Calculated properties

hybrid DFT (HSE06) run on alpha-zinc diphosphide finished: computed energy band gap = 2.1 eV [measured: band gap 2.1 eV (single crystal, indirect gap)]
an optimally tuned hybrid with spin-orbit coupling run on Rb2MgSnTe4 (I-42m) finished: computed energy band gap = 2.0 eV
DD-r2SCANH with spin-orbit coupling run on CuAuGa2O4 (P-6m2) finished: computed energy band gap = 1.6 eV
DD-r2SCANH with spin-orbit coupling run on Cu2MgGeSe4 (I-42m) finished: computed energy band gap = 1.1 eV
DFT-PBEsol run on ZrCo2 (Fd-3m) finished: computed energy band gap = 0.0 eV
DFT (r2SCAN) run on AgC3ON3 (Pbca) finished: computed energy band gap = 1.8 eV
hybrid DFT (HSE06) run on BaGeO3 (P212121) finished: computed energy band gap = 5.5 eV
hybrid DFT (HSE06) run on ordered Ge0.25Si0.75O2 (P3221) finished: computed energy band gap = 6.9 eV
DFT (r2SCAN) run on Pr2Al2Ge (Cmcm) (remark: 4f levels left out) finished: computed energy band gap = 0.0 eV
r2SCANh run on Ag7CuB24O40 (P1) finished: computed energy band gap = 2.3 eV
r2SCAN0 run on Ba7Sr8SbO2(O2)15 (P1) finished: computed energy band gap = 3.8 eV
hybrid DFT (HSE06) run on SbTeS2 (P1) finished: computed energy band gap = 1.1 eV
HSE06 with spin-orbit coupling run on Bi3TeSe3 (P21/m) finished: computed energy band gap = 0.0 eV
G0W0 with spin-orbit coupling run on Ga2TeSe2 (Cc) finished: computed energy band gap = 1.5 eV
GW (G0W0@HSE06) run on AgZn2GaS4 (I-42m), start: HSE06 finished: computed energy band gap = 3.2 eV
r2SCAN+rVV10 run on Bi6WO12 (R-3) finished: computed energy band gap = 2.6 eV
DFT (r2SCAN) run on Rb2Te3O7 (P-1) finished: computed energy band gap = 3.6 eV
hybrid DFT (HSE06) run on TiNbSbO6 (P-1) finished: computed energy band gap = 3.4 eV
HSE06+D3 run on InAsSe3 (R3m) finished: computed energy band gap = 0.9 eV
PBE0 run on Zr8NbSi7O32 (I-4) finished: computed energy band gap = 2.5 eV
hybrid DFT (HSE06) run on Ag2ZnSnTe4 (I-4) finished: computed energy band gap = 0.8 eV
hybrid DFT (HSE06) run on Ta2Ni3Se8 (Pbam) finished: computed energy band gap = 0.8 eV
hybrid DFT (HSE06) run on La3Mo4O16F (P-1) finished: computed energy band gap = 5.2 eV
hybrid DFT (HSE06) run on tetragonal zircon BiVO4 (I41/amd) finished: computed energy band gap = 3.7 eV
DD-RSH-CAM with spin-orbit coupling run on tausonite (strontium titanate) finished: computed energy band gap = 4.2 eV [measured: band gap 3.2 eV (bulk)]
hybrid DFT (HSE06) run on AgAl3As2Se2 (P-4m2) finished: computed energy band gap = 2.1 eV
DD-RSH-CAM with spin-orbit coupling run on CdZn4TeSe4 (Imm2) finished: computed energy band gap = 1.9 eV
hybrid DFT (HSE06) run on Rb4CdCl6 (R-3c) finished: computed energy band gap = 5.5 eV
r2SCAN+rVV10 run on Ru6Al5Ge (Cmmm) finished: computed energy band gap = 0.0 eV
hybrid DFT (HSE06) run on RbNaSmNbO5 (P4/nmm) (remark: 4f levels left out) finished: computed energy band gap = 5.0 eV
G0W0 with spin-orbit coupling run on InGeSe3 (P-31m) finished: computed energy band gap = 1.6 eV
hybrid DFT (HSE06) run on gamma-magnesium orthogermanate finished: computed energy band gap = 5.3 eV [measured: Mg2GeO4 (spinel, Fd-3m): optical gap 5.1 eV (film, spectroscopic ellipsometry)]